DFT results

1. P4S6 [P21/c]: r2SCAN+rVV10 formation energy -0.20 eV/atom [experiment: P2S3 (phase not stated): formation enthalpy -19.2 kcal/mol (relative to white phosphorus)]
2. Sn7WO16 [C2]: r2SCANh formation energy -1.83 eV/atom
3. W8Ta7Mg [P-43m], non-spin-polarized: r²SCAN formation energy 0.04 eV/atom
4. Sr2Cu2ZrSe5 [C2/m]: r2SCAN+rVV10 formation energy -1.49 eV/atom
5. ordered InSb0.5As0.5 [I-42d]: HSE06+D3 formation energy -0.20 eV/atom
6. Sn7TiMg8As16 [I-4]: HSEsol formation energy -0.39 eV/atom
7. FeCuSe2 [P-42m]: r²SCAN formation energy -0.37 eV/atom
8. orthorhombic MnLaO3: r²SCAN formation energy -3.01 eV/atom [experiment: formation enthalpy -2.954 eV/atom (298.15 K, experimental standard enthalpy)]
9. Sn2Pr2O7 pyrochlore: HSE formation energy -2.58 eV/atom
10. BiInS2 [P21/c]: HSE formation energy -0.39 eV/atom
11. AlFeO4 [P21/c]: r²SCAN formation energy -2.03 eV/atom
12. BeAgZr [Cmcm]: r²SCAN formation energy -0.18 eV/atom
13. Rb2Ge2O5 [C2/c]: HSE formation energy -1.78 eV/atom
14. Be3ZnTe4 [I-42m]: r²SCAN formation energy -0.48 eV/atom
15. wurtzite AlN: r2SCAN+rVV10 formation energy -1.68 eV/atom [experiment: formation enthalpy -318 kJ/mol (hexagonal, 298 K)]
16. Cs2K4Zn2O5 [P42/mnm]: r²SCAN formation energy -1.43 eV/atom
17. Pd11FeLa28 [Cm]: r²SCAN formation energy -0.47 eV/atom
18. IrRh2Ag3S6 [C2/m]: r²SCAN formation energy -0.44 eV/atom
19. IrZrHf2N [Cmcm]: r²SCAN formation energy -1.30 eV/atom
20. Hf2CoCuSn2 [P-4m2]: r²SCAN formation energy -0.44 eV/atom
21. Pt5Ge2 [C2/c]: GGA-PBEsol formation energy -0.35 eV/atom
22. BaSe2 [C2/c]: r2SCAN+rVV10 formation energy -1.63 eV/atom
23. AlHf4Si [I422]: r²SCAN formation energy -0.56 eV/atom
24. Al4PdBa [Pmma]: r²SCAN formation energy -0.49 eV/atom